Computed values

## MnTaO4 in C2/m
PET-OMat-S (machine-learned potential) results
mean atomic volume: 13.3 A^3/atom

## Sn3Ge in #115
DFT-PBEsol results
mean atomic volume: 31.9 A^3/atom

## hcp Mg in P63/mmc
DFT-PBEsol results
mean atomic volume: 22.5 A^3/atom
measured: volume 23.79 Å³/atom (diffraction)

## CsAgO in #139
DFT-PBEsol results
mean atomic volume: 26.3 A^3/atom
measured: volume 26.96 Å³/atom (diffraction)

## Si4SnGe3 in #221
DFT-PBEsol results
mean atomic volume: 18.6 A^3/atom

## Al2TaNbO8 in #8
SevenNet-l3i5 (machine-learned potential) results
mean atomic volume: 12.4 A^3/atom

## GaAl3B2P6 in #8
PET-OMat-S (machine-learned potential) results
mean atomic volume: 17.5 A^3/atom

## AlGaSb2 in Cm
MACE-MPA-0 (machine-learned potential) results
mean atomic volume: 29.8 A^3/atom

## MgSiN2 in #156
DFT-PBE results
mean atomic volume: 11.1 A^3/atom

## CrIr3Si4 in #146
PET-OMat-S (machine-learned potential) results
mean atomic volume: 13.6 A^3/atom

## BPC2 in #17
DFT-PBEsol results
mean atomic volume: 8.2 A^3/atom

## MgCo2O4 in Fd-3m
DFT-PBE results
mean atomic volume: 9.7 A^3/atom

## GeSiO4 in #65
DFT-PBE results
mean atomic volume: 8.9 A^3/atom

## TiNbSi4 in #22
SevenNet-0 (machine-learned potential) results
mean atomic volume: 14.6 A^3/atom

## Y2O3 in #60
r2SCAN+D3(BJ) results
mean atomic volume: 14.0 A^3/atom
measured: Y2O3 (Ia-3): volume 14.87 Å³/atom (diffraction)

## WMoO6 in P4cc
DFT-PBEsol results
mean atomic volume: 13.5 A^3/atom

## Ga5P3As2 in #8
PET-OMat-S (machine-learned potential) results
mean atomic volume: 22.0 A^3/atom

## CuAl7 in #47
MACE-MPA-0 (machine-learned potential) results
mean atomic volume: 15.8 A^3/atom

## Mg4TeS3 in #221
PET-OMAD-S (machine-learned potential) results
mean atomic volume: 19.7 A^3/atom

## SrSnO3 in #74
DFT-PBEsol results
mean atomic volume: 13.3 A^3/atom
measured: SrSnO3 (Pnma): volume 13.13 Å³/atom (diffraction)

## TaTiCo6Al4 in Pmm2
MACE-MPA-0 (machine-learned potential) results
mean atomic volume: 12.4 A^3/atom

## Sb4SeTe5 in #10
PET-OMat-S+D3(BJ) (machine-learned potential) results
mean atomic volume: 30.9 A^3/atom

## LaYNb2O8 in #5
MACE-MPA-0 (machine-learned potential) results
mean atomic volume: 13.6 A^3/atom

## ScInO3 in #155
DFT-PBEsol results
mean atomic volume: 12.2 A^3/atom